crystal; space group; system; method; result; observed
Sr3P6O6N8; P-3, no. 147; -; r²SCAN; "strongest Raman line 644 cm-1; strongest Raman line percent of area 33; strongest Raman line efficiency 86 ×10⁻⁹ per cm per sr; total Raman efficiency 260 ×10⁻⁹ per cm per sr; mean electronic permittivity 3.48"; -
strontium molybdenum trioxide; P2_1/m, no. 11; -; r2SCAN+U; "rms displacement along one axis at 0 K (Sr) 0.042 Å; rms displacement along one axis at 0 K (Mo) 0.030 Å; rms displacement along one axis at 0 K (O) 0.059 Å"; -
Nb2O3; R-3; -; r²SCAN; "rms displacement along one axis at 0 K (Nb) 0.030 Å; rms displacement along one axis at 0 K (O) 0.054 Å"; -
In2TeSe; P-6m2, no. 187; -; r2SCAN+rVV10 and r2SCAN; "largest shear thickness coupling k2 0.0 %; largest clamped film e31f 0.02 C/m²; largest harvesting figure 0 GPa"; -
wolframite-type magnesium wolframate; P2/c, no. 13; -; r²SCAN; "highest mode slope 4.1 cm-1/GPa; highest mode Gruneisen parameter 0.66; least Gruneisen parameter of modes from 50 cm-1 -0.45; bulk modulus 149 GPa"; bulk modulus = 144 GPa (single crystal, high-pressure single-crystal diffraction of Macavei and Schulz)
La2Ti2O5S2; I4/mmm, no. 139; -; HSE06; "electronic permittivity 5.64; refractive index 2.37; birefringence 0.005; reflectance below the gap 0.166; electronic polarisability 25.8 Å³ per formula unit"; -
CoMnWO6; P-31c, no. 163; temp. 300 K; r2SCAN+U; "lattice thermal conductivity 7.4 W/(m K); isotopically pure lattice thermal conductivity 7.4 W/(m K); lattice thermal conductivity in 100 nm grains 4.3 W/(m K); lattice thermal diffusivity 2.6 mm²/s; isochoric heat capacity 2.87 MJ/(m³ K); heat capacity weighted anharmonic linewidth percent of frequency 1.7"; -
Ta4Nb; I4/m, no. 87; -; PBEsol + spin-orbit coupling; phonon-limited resistivity at 300 K 19.0 μΩ cm; -
tetragonal ZrOS; P4/nmm; at 300 K; r²SCAN; "lattice thermal conductivity (a) 19 W/(m K); lattice thermal conductivity (b) 19 W/(m K); lattice thermal conductivity (c) 10 W/(m K)"; -
Sb2AsS2; C2/m, no. 12; -; r2SCAN+rVV10 and r2SCAN; mean electronic permittivity 14.55; -
CeTi2O6; C2/c; -; r²SCAN; "energy above hull 40 meV/atom; cohesive energy 6.79 eV/atom; density 5.20 g/cm³"; -
WMo3Se4S4; P3m1, no. 156; -; HSE06 + spin-orbit coupling; "undoped Seebeck coefficient with scattering by density of states (600 K) -461 μV/K; undoped Seebeck coefficient with scattering by density of states (900 K) -372 μV/K"; -